At the r2SCAN+rVV10 level, KBaCePaO₆ (F4̄3m, #216) shows a ΔEf of -3.4 eV per atom.
According to HSE06, NaCaGaAs₂ (Cmc2₁, #36) has a calculated band gap of 0.9 eV.
According to r2SCAN+rVV10, harmonic, CsRbPdP₂ (Cmcm, #63) (element: Rb) has an RMS displacement of Rb along one axis at 298 K (r2SCAN+rVV10) of 0.165 angstrom.
According to an independent-particle absorption spectrum (r2SCAN+rVV10, shifted to G0W0's gap), Nb3TeBr7 (P3m1) (remark: on G0W0's gap) has a linear absorption coefficient at a wavelength of 1064 nm of 0.00 per μm, a Δn at 1064 nm of 0.325 and a RI at 1064 nm of 2.83.
According to DD-r2SCANH with spin-orbit coupling, tetragonal perovskite strontium tin oxide has a calculated band gap of 4.7 eV. Experimentally, SrSnO3 (Pnma) has a band gap of 3.9 eV (powder, 295 K, UV-Vis-NIR reflectance).
At the r2SCAN, averaged at 300 K level, Ba₂Mn₂OSe₂F₂ (I4/mmm, #139) shows a direction-averaged hole mass of 2.51 m₀.
At the r2SCAN+rVV10 level, CsSrPSeS₃ (Pnma, #62) shows a volume of 29 Å^3/atom.
At the HSE06 level, Na₂CuSbBr₆ (R3, #146) shows a calculated minimum direct band gap of 3.36 eV.